CsNbB2O6 [Pmn21] by HSE → calculated energy gap 4.74 eV
WNCl3 [P4_2nm, No. 102] by r2SCAN+U+rVV10 → ΔEf -0.64 eV per atom
Al2VO4(PO4) [P2_12_12, No. 18] by r²SCAN → total magnetic moment per atom 0.00 Bohr magnetons per atom
Tl3LaBr6 [Pmc2_1, No. 26] by GGA-PBE → calculated energy gap 2.42 eV
URhPtSi2 [P4/nmm, No. 129] by r²SCAN → largest atomic magnetic moment 2.40 μ_B, Js 0.00 T, abs(P(EF)) 0.0 %, E(lowest non-FM order) − E(FM) -200 meV per magnetic atom
PbI2 [C2] by GGA-PBE → V/N 49.0 Å³/atom [lab value: PbI2 (R-3m): volume = 41.84 Å³/atom (diffraction)]
Cs4TlBr5 [R-3m, No. 166], gap: HSE06 by the Bethe-Salpeter equation (on r2SCAN's bands) → Eb^BSE (lowest singlet exciton) 1.145 eV, energy separation from S1 to the first bright excitonic state 0.000 meV, total oscillator strength of the lowest bright exciton 6.43 per nm³, oscillator strength of the first bright exciton along its strongest polarization direction 9.6 per nm³, singlet–triplet exchange splitting of the lowest exciton 315.5 meV
CsScTe2 [R-3m, No. 166] by r2SCAN+rVV10 → ΔEf -1.48 eV per atom
InSeCl [P-3m1] by r2SCAN+rVV10 → calculated energy gap 1.95 eV
Na3OsO4(OH)2 [P2_1/m, No. 11] by r²SCAN → calculated energy gap 0.90 eV
MnVF8 [P2_1, No. 4] by r2SCAN+U+rVV10 (remark: the magnetic order is undecided) → total magnetic moment per atom 0.00 Bohr magnetons per atom
Li3AgGe [P6_3/mmc, No. 194] by a search for other structures (r2SCAN+rVV10, from learned potentials' guesses) → energy above this phase of the most stable alternative polymorph from a structure search -80 meV/atom